vdW-DF2 run on Bi2Se3 (space group C2/m), at 1 GPa finished: average volume per atom = 32.0 Å³/atom; vs measured: Bi2Se3 (R-3m) at ambient pressure: volume = 28.38 Å³/atom (diffraction)
DFT-PBEsol run on NiCoFe5 (space group R3m) (remark: doubtful) finished: average volume per atom = 10.1 Å³/atom
DFT-PBEsol run on KNa2AgO2 (space group I4/mmm) finished: average volume per atom = 17.3 Å³/atom
SevenNet-0 (machine-learned potential) run on CdCoRhTa (space group I-4m2) (remark: doubtful: it relaxed to a cell whose proportions differ from the given one's by over 8%) finished: average volume per atom = 15.5 Å³/atom
DFT-PBEsol run on ZrTi2PdSi4 (space group Pm) finished: average volume per atom = 15.2 Å³/atom
SCAN+rVV10 run on VRe2 (space group Fd-3m) (remark: doubtful) finished: average volume per atom = 15.2 Å³/atom
SevenNet-l3i5 (machine-learned potential) run on BePbS2 (space group R-3m), P = 1.5 GPa finished: average volume per atom = 18.2 Å³/atom
rev-vdW-DF2 run on thiocyanogen (C2N2S2) (space group P212121) finished: average volume per atom = 18.9 Å³/atom
PET-OMat-S (machine-learned potential) run on PtPd2V3 (space group P4/mmm), +2.4% [110] uniaxial strain finished: average volume per atom = 14.3 Å³/atom
HSE06+D3 run on selenium(IV) oxide (SeO2) (space group Pmc21), -1% isotropic strain within the (010) plane finished: average volume per atom = 14.6 Å³/atom; vs measured: unstrained SeO2 (P42/mbc): volume = 14.58 Å³/atom (139 K, diffraction)
PET-OMAD-S (machine-learned potential) run on ordered Ge0.5Si0.5O2 (space group I41md), +3% isotropic strain within the (001) plane finished: average volume per atom = 9.0 Å³/atom
rVV10 run on MgBr2 (space group Fm-3m) finished: average volume per atom = 26.6 Å³/atom